With r2SCAN, we obtain for cubic Sc3Ge in Pm-3m an electronic density of states near the Fermi level (within about 0.2 eV) of 1.853 states/eV per atom, an average vF of 2.072 10⁵ m/s, an orientationally averaged unscreened plasma frequency of 3.855 eV and a product of resistivity and electron mean free path, averaged over directions of 9.100 10⁻¹⁶ Ω m².
Calculations on Ga4Cd in C2/m with r2SCAN (remark: doubtful: it relaxed to a cell whose proportions differ from the given one's by over 8%) yield an electronic density of states near the Fermi level (within about 0.2 eV) of 0.290 states/eV per atom, an orientationally averaged unscreened plasma frequency of 6.322 eV and a product of resistivity and electron mean free path, averaged over directions of 13.55 10⁻¹⁶ Ω m².
Calculations on trigonal Y3C2 in P-3m1 with r2SCAN yield an electronic density of states near the Fermi level (within about 0.2 eV) of 0.325 states/eV per atom, an orientationally averaged unscreened plasma frequency of 2.025 eV, a basal-plane Drude plasma energy ħω_p of 2.423 eV, a Drude plasma energy ħω_p along the c axis of 0.748 eV, a product of resistivity and electron mean free path, averaged over directions of 39.68 10⁻¹⁶ Ω m² and an in-plane ρ0 × λ (⊥ c) of 27.76 10⁻¹⁶ Ω m².
With HSE06, we obtain for tetragonal Cd3Pt4In in I4/mmm an electronic density of states near the Fermi level (within about 0.2 eV) of 0.199 states/eV per atom.
With optB88-vdW, we obtain for BaPd2Ga in R-3m an electronic density of states near the Fermi level (within about 0.2 eV) of 0.480 states/eV per atom and an average vF of 5.130 10⁵ m/s.
With LDA, we obtain for orthorhombic Hf4CN3 in Pmmm an electronic density of states near the Fermi level (within about 0.2 eV) of 0.282 states/eV per atom.
With r2SCAN, we obtain for orthorhombic CaLa2PtAl3Ge2 in Amm2 an electronic density of states near the Fermi level (within about 0.2 eV) of 0.424 states/eV per atom.
With PBEsol, we obtain for rhombohedral Y2In2Se in R-3m (remark: doubtful: the average over energy may be far from the value at the Fermi level itself, and can even change the other way) an electronic density of states near the Fermi level (within about 0.2 eV) of 0.274 states/eV per atom.
With PBEsol, we obtain for cubic Ca4Ni in Pm-3m an electronic density of states near the Fermi level (within about 0.2 eV) of 0.692 states/eV per atom, a VRH shear modulus G of 15.69 GPa, a Hill Young's modulus EH of 39.27 GPa, a single-crystal elastic constant C11 of 50.59 GPa, a single-crystal elastic constant C12 of 14.26 GPa and a single-crystal elastic constant C44 of 14.22 GPa.
With PBEsol, we obtain for cubic Sc3ZnO in Pm-3m an electronic density of states near the Fermi level (within about 0.2 eV) of 0.413 states/eV per atom, a VRH shear modulus G of 82.10 GPa, a Hill Young's modulus EH of 197.3 GPa, a single-crystal elastic constant C11 of 225.7 GPa, a single-crystal elastic constant C12 of 52.61 GPa and a single-crystal elastic constant C44 of 79.25 GPa.
With HSE06, we obtain for hexagonal W2AlC in P63/mmc an electronic density of states near the Fermi level (within about 0.2 eV) of 0.410 states/eV per atom.
With r2SCAN, we obtain for rhombohedral SnSiGe2 in R3m (at 0.5 GPa) an electronic density of states near the Fermi level (within about 0.2 eV) of 0.020 states/eV per atom.
Calculations on Hf2WAl3 in R-3m (+1.5% uniaxial strain along [0001]) with PBEsol yield an electronic density of states near the Fermi level (within about 0.2 eV) of 0.658 states/eV per atom, a strain-induced change in total energy of 2.704 meV atom⁻¹ and a uniaxial normal stress (compression negative) of 3.357 GPa.
With HSE06, we obtain for monoclinic CoPtSe4 in P2/m an electronic density of states near the Fermi level (within about 0.2 eV) of 0.231 states/eV per atom.
Calculations on orthorhombic W5Ag in Cmmm (-2% biaxial strain in the (001) plane) with HISS yield an electronic density of states near the Fermi level (within about 0.2 eV) of 0.409 states/eV per atom, a strain-induced change in total energy of 23.59 meV atom⁻¹ and a mean in-plane stress (negative in compression) of -12.33 GPa.
With optPBE-vdW, we obtain for tetragonal InSn in P4/mmm (+1% uniaxial strain along [100]) an electronic density of states near the Fermi level (within about 0.2 eV) of 0.553 states/eV per atom and an average vF of 10.40 10⁵ m/s.
With r2SCAN+SOC, we obtain for rhombohedral Rh2PtNiAl4 in R-3m an electronic density of states near the Fermi level (within about 0.2 eV) of 0.562 states/eV per atom.
With r2SCAN, we obtain for orthorhombic MgCuO2 in Cmme (-3% uniaxial strain along [010]) an electronic density of states near the Fermi level (within about 0.2 eV) of 0.244 states/eV per atom, a strain-induced change in total energy of 6.976 meV atom⁻¹ and a uniaxial normal stress (compression negative) of -8.195 GPa.
With LDA, we obtain for orthorhombic Sc2TiSe4 in Cmmm (on the lattice of Sc2HfSe4) an electronic density of states near the Fermi level (within about 0.2 eV) of 0.728 states/eV per atom.
With r2SCAN, we obtain for Nb in Im-3m an electronic density of states near the Fermi level (within about 0.2 eV) of 1.471 states/eV per atom, an average vF of 5.784 10⁵ m/s, an orientationally averaged unscreened plasma frequency of 9.280 eV and a product of resistivity and electron mean free path, averaged over directions of 3.960 10⁻¹⁶ Ω m². In experiments on it, the plasma energy is 7.91 eV (from infrared Drude fit, optical) and the product of resistivity and mean free path is 3.72 10⁻¹⁶ Ω m² (the material constant of Mayadas et al.).
With PBEsol, we obtain for trigonal AgCu3Pt2 in P3m1 an electronic density of states near the Fermi level (within about 0.2 eV) of 0.360 states/eV per atom, a VRH shear modulus G of 71.30 GPa, a Hill Young's modulus EH of 190.8 GPa, a single-crystal elastic constant C11 of 344.9 GPa, a single-crystal elastic constant C12 of 147.3 GPa and a single-crystal elastic constant C13 of 121.3 GPa.
Calculations on rhombohedral Mg3Zr2 in R-3m (+3% biaxial strain in the (0001) plane) with LDA (VWN) yield an electronic density of states near the Fermi level (within about 0.2 eV) of 0.703 states/eV per atom.
With HSE06, we obtain for tetragonal YTaAs in I4/mmm (remark: doubtful: the k-mesh, or the interpolation on it, may be too coarse) an electronic density of states near the Fermi level (within about 0.2 eV) of 0.498 states/eV per atom.
Calculations on orthorhombic Ta2WMoAs4 in Amm2 (on the lattice of Ta2WMoP4) with PBEsol yield an electronic density of states near the Fermi level (within about 0.2 eV) of 0.365 states/eV per atom.
With OFR2, we obtain for cubic Ba3GaO in Pm-3m (on the lattice of Ca3GaO) an electronic density of states near the Fermi level (within about 0.2 eV) of 0.756 states/eV per atom.
Calculations on WAl in P4/nmm with LDA yield an electronic density of states near the Fermi level (within about 0.2 eV) of 0.465 states/eV per atom and an average vF of 4.350 10⁵ m/s.
Calculations on W2IrRh in Cmmm with LDA yield an electronic density of states near the Fermi level (within about 0.2 eV) of 0.496 states/eV per atom.
Calculations on orthorhombic TiRuW2N4 in Pmm2 with r2SCAN yield an electronic density of states near the Fermi level (within about 0.2 eV) of 0.418 states/eV per atom.
Calculations on monoclinic Ta2CrMn2Co in C2/m with r2SCAN yield an electronic density of states near the Fermi level (within about 0.2 eV) of 1.203 states/eV per atom.
With OFR2, we obtain for tetragonal Ag2CuZn in P4mm (on the lattice of Ir2CuZn) an electronic density of states near the Fermi level (within about 0.2 eV) of 0.272 states/eV per atom.
Calculations on rhombohedral LaFeO3 in R-3c with r2SCAN-L yield an electronic density of states near the Fermi level (within about 0.2 eV) of 0.478 states/eV per atom, a DOS spin polarization near EF of -48.79 % and a largest local magnetic moment (spin contribution) of 3.443 Bohr magnetons. Measurements on LaFeO3 (Pnma) find an ordered moment of 4.6 μB (for Fe).
With WC, we obtain for tetragonal Sn4CdSe5 in I4 (on the lattice of Sn4GeSe5) an electronic density of states near the Fermi level (within about 0.2 eV) of 0.064 states/eV per atom.